First-principles data

Crystal  Symmetry  Case  Method  Result  expt.
Zr6VCrMn8  I4/mmm  -  PET-OMat-S (machine-learned potential)  G_VRH 49.02 GPa; modulus of elasticity (Hill average) 126.5 GPa; elastic modulus C11 163.1 GPa; elastic modulus C12 93.67 GPa; elastic modulus C13 47.31 GPa; elastic modulus C33 201.6 GPa  -
D019 Mn3Ga  P63/mmc  -  MACE-MPA-0 (machine-learned potential)  G_VRH 60.10 GPa; modulus of elasticity (Hill average) 145.4 GPa; elastic modulus C11 188.6 GPa; elastic modulus C12 76.86 GPa; elastic modulus C13 9.76 GPa; elastic modulus C33 187.8 GPa  -
Y₃SnN  Pm3̄m  -  SevenNet-l3i5 (machine-learned potential)  G_VRH 41.36 GPa; modulus of elasticity (Hill average) 106.7 GPa; elastic modulus C11 141.5 GPa; elastic modulus C12 56.02 GPa; elastic modulus C44 40.47 GPa; Poisson's ratio ν_H in the Hill approximation 0.290  -
Ba₂AgAuIn  Imm2  -  PET-MAD-S 1.6 (machine-learned potential)  G_VRH 13.79 GPa; modulus of elasticity (Hill average) 36.52 GPa; Poisson's ratio ν_H in the Hill approximation 0.325; v_L (polycrystal) 2.677 km s⁻¹; aggregate shear-wave velocity V_S 1.364 km s⁻¹; elastic-constant Debye temperature T_D 144.7 K  -
Mg₄NiSTe₄  I4̄  -  PET-OMat-S (machine-learned potential)  G_VRH 8.91 GPa; modulus of elasticity (Hill average) 24.89 GPa; elastic modulus C11 47.97 GPa; elastic modulus C12 36.06 GPa; elastic modulus C13 36.90 GPa; elastic modulus C33 48.66 GPa  -
CoCu  P3̄m1  -  EAM (force field)  G_VRH 56.57 GPa; modulus of elasticity (Hill average) 150.1 GPa; elastic modulus C11 250.7 GPa; elastic modulus C12 108.8 GPa; elastic modulus C13 82.91 GPa; elastic modulus C33 253.1 GPa  -
SrSi₄O₉  P6̄c2  -  SevenNet-l3i5 (machine-learned potential)  G_VRH 70.27 GPa; modulus of elasticity (Hill average) 179.5 GPa; elastic modulus C11 211.0 GPa; elastic modulus C12 69.86 GPa; elastic modulus C13 91.39 GPa; elastic modulus C33 304.8 GPa  -
Au₂In₂S₃Te  C2  -  PET-OMat-S (machine-learned potential)  G_VRH 10.03 GPa; modulus of elasticity (Hill average) 24.82 GPa; Poisson's ratio ν_H in the Hill approximation 0.237; v_L (polycrystal) 2.152 km s⁻¹; aggregate shear-wave velocity V_S 1.264 km s⁻¹; elastic-constant Debye temperature T_D 137.4 K  -
PbSi₅Ge₆  C222  -  PET-OMat-S (machine-learned potential)  G_VRH 42.47 GPa; modulus of elasticity (Hill average) 103.9 GPa; Poisson's ratio ν_H in the Hill approximation 0.223; v_L (polycrystal) 5.075 km s⁻¹; aggregate shear-wave velocity V_S 3.030 km s⁻¹; elastic-constant Debye temperature T_D 348.9 K  -
Ca₃NbN₃  Cmcm  -  PET-OMat-S (machine-learned potential)  G_VRH 43.39 GPa; modulus of elasticity (Hill average) 109.7 GPa; Poisson's ratio ν_H in the Hill approximation 0.264; v_L (polycrystal) 6.223 km s⁻¹; aggregate shear-wave velocity V_S 3.523 km s⁻¹; elastic-constant Debye temperature T_D 450.9 K  -
Rh8Cu  I4/mmm  -  PET-OMat-S (machine-learned potential)  G_VRH 116.4 GPa; modulus of elasticity (Hill average) 298.1 GPa; elastic modulus C11 395.6 GPa; elastic modulus C12 115.0 GPa; elastic modulus C13 166.3 GPa; elastic modulus C33 346.1 GPa  -
Cu₂HgHfS₃Se  Cm  -  PET-OMAD-S (machine-learned potential)  G_VRH 13.43 GPa; modulus of elasticity (Hill average) 37.96 GPa; Poisson's ratio ν_H in the Hill approximation 0.414; v_L (polycrystal) 3.701 km s⁻¹; aggregate shear-wave velocity V_S 1.420 km s⁻¹; elastic-constant Debye temperature T_D 173.1 K  -
RbBe₄P₃  R3̄m  -  MACE-MPA-0 (machine-learned potential)  G_VRH 45.48 GPa; modulus of elasticity (Hill average) 112.0 GPa; elastic modulus C11 144.8 GPa; elastic modulus C12 38.43 GPa; elastic modulus C13 23.38 GPa; elastic modulus C33 164.0 GPa  -
C₂₈H₂₆Pb₂  P1̄  -  rVV10  G_VRH 5.57 GPa; modulus of elasticity (Hill average) 14.49 GPa; Poisson's ratio ν_H in the Hill approximation 0.300  -
Al2GeTe  I-42d  at 4 GPa  DFT (PBEsol)  G_VRH 28.70 GPa; modulus of elasticity (Hill average) 75.88 GPa; elastic modulus C11 94.73 GPa; elastic modulus C12 59.27 GPa; elastic modulus C13 57.99 GPa  -
Mo₃Pt₁₂Al  P4/mmm  -  PET-OMat-S (machine-learned potential)  G_VRH 88.79 GPa; modulus of elasticity (Hill average) 236.8 GPa; elastic modulus C11 328.7 GPa; elastic modulus C12 192.7 GPa; elastic modulus C13 190.1 GPa; elastic modulus C33 327.2 GPa  -
Cu₂CdSiS₂Te₂  C2  -  SevenNet-0 (machine-learned potential)  G_VRH 16.17 GPa; modulus of elasticity (Hill average) 44.12 GPa; Poisson's ratio ν_H in the Hill approximation 0.364; v_L (polycrystal) 3.844 km s⁻¹; aggregate shear-wave velocity V_S 1.775 km s⁻¹; elastic-constant Debye temperature T_D 207.1 K  -
rutile SnO₂  P4₂/mnm  -  rigid-ion Morse (force field)  G_VRH 116.7 GPa; modulus of elasticity (Hill average) 296.1 GPa; elastic modulus C11 302.1 GPa; elastic modulus C12 188.0 GPa; elastic modulus C13 131.3 GPa; elastic modulus C33 421.5 GPa  shear modulus = 101.8 GPa (cassiterite (rutile structure), 298 K, isotropic average), Young's modulus = 263 GPa (298 K), C11 = 261.7 GPa (cassiterite (rutile structure), 298 K), C12 = 177.2 GPa (single crystal), C13 = 155.5 GPa (cassiterite (rutile structure), 298 K), C33 = 449.6 GPa (cassiterite (rutile structure), 298 K)
Os₄O₅  Cmcm  -  PET-OMat-S (machine-learned potential)  G_VRH 54.08 GPa; modulus of elasticity (Hill average) 146.2 GPa; Poisson's ratio ν_H in the Hill approximation 0.352; v_L (polycrystal) 4.399 km s⁻¹; aggregate shear-wave velocity V_S 2.104 km s⁻¹; elastic-constant Debye temperature T_D 301.9 K  -
DyAgSe₂  R3̄m  -  MACE-MPA-0 (machine-learned potential)  G_VRH 12.32 GPa; modulus of elasticity (Hill average) 34.16 GPa; elastic modulus C11 92.76 GPa; elastic modulus C12 39.01 GPa; elastic modulus C13 35.54 GPa; elastic modulus C33 58.69 GPa  -
Ta4AlW5  P4/mmm  -  PET-OMat-S (machine-learned potential)  G_VRH 71.10 GPa; modulus of elasticity (Hill average) 193.2 GPa; elastic modulus C11 309.6 GPa; elastic modulus C12 181.4 GPa; elastic modulus C13 176.7 GPa; elastic modulus C33 360.3 GPa  -
PtZn₈  I4/mmm  -  PET-OMAD-S (machine-learned potential)  G_VRH 19.70 GPa; modulus of elasticity (Hill average) 55.65 GPa; elastic modulus C11 128.0 GPa; elastic modulus C12 84.86 GPa; elastic modulus C13 102.9 GPa; elastic modulus C33 122.5 GPa  -
CuCdAlTe₃  Cm  -  PET-MAD-S 1.6 (machine-learned potential)  G_VRH 18.66 GPa; modulus of elasticity (Hill average) 49.45 GPa; Poisson's ratio ν_H in the Hill approximation 0.325; v_L (polycrystal) 3.638 km s⁻¹; aggregate shear-wave velocity V_S 1.851 km s⁻¹; elastic-constant Debye temperature T_D 199.3 K  -
Ta₄Mo₃  I4/mmm  -  PET-MAD-S 1.6 (machine-learned potential)  G_VRH 78.36 GPa; modulus of elasticity (Hill average) 204.9 GPa; elastic modulus C11 300.7 GPa; elastic modulus C12 115.2 GPa; elastic modulus C13 117.2 GPa; elastic modulus C33 293.1 GPa  -